First-principles data

CrNi5 (Cmmm) by DFT-PBEsol → mean density of states in a window of roughly ±0.2 eV centred on EF 1.482 states/eV per atom, spin polarisation of the electronic states near the Fermi level 20.99 %, highest spin moment of any atom 1.256 μ_B, MCA energy (positive for easy-axis anisotropy) 0.011 meV per atom, magnetocrystalline anisotropy energy density (positive for an easy axis) 0.175 MJ/m³, μ_orb of the most magnetic element 0.008 μ_B
HgSnSeTe (Amm2, orthorhombic) by RPA@r²SCAN → formation energy -0.1 eV atom⁻¹
bismuthinite (Bi2S3) (Pnma) by r²SCAN+rVV10 → electron effective mass m* 0.48 m₀; vs observed: electron mass 0.76 m_e (polycrystal, 3.4e+19 carriers per cm³, 295 K)
La2NiCuSi4 (Amm2, orthorhombic), ε_biax = +1.2% in the (001) plane by DFT-PBEsol → mean density of states in a window of roughly ±0.2 eV centred on EF 0.291 states/eV per atom, E_strain 2.772 meV per atom, avg. in-plane stress (+ = tension) 2.059 GPa
In4AlP3Sb2 (I-4m2, tetragonal) by MACE-MPA-0 (machine-learned potential) → lowest zone-center optical phonon frequency (negative if imaginary) 45.26 cm⁻¹
BaCu4P2 (R-3m, rhombohedral), ε_biax = -1% in the (0001) plane by PET-OMat-S (machine-learned potential) → E_strain 2.105 meV per atom, avg. in-plane stress (+ = tension) -1.797 GPa
Ni3Cu7 (C2/m, monoclinic) by PET-OMat-S (machine-learned potential) → modulus of rigidity (Hill average) 61.21 GPa, E_VRH 163.0 GPa, ν_VRH 0.332, longitudinal sound speed in the polycrystalline material 5.189 km/s, transverse wave speed cT in a polycrystalline solid 2.604 km/s, Debye characteristic temperature from elastic data 386.1 K
Rh2Cu3Pt3 (C222, orthorhombic) by r²SCAN+SOC → mean density of states in a window of roughly ±0.2 eV centred on EF 1.116 states/eV per atom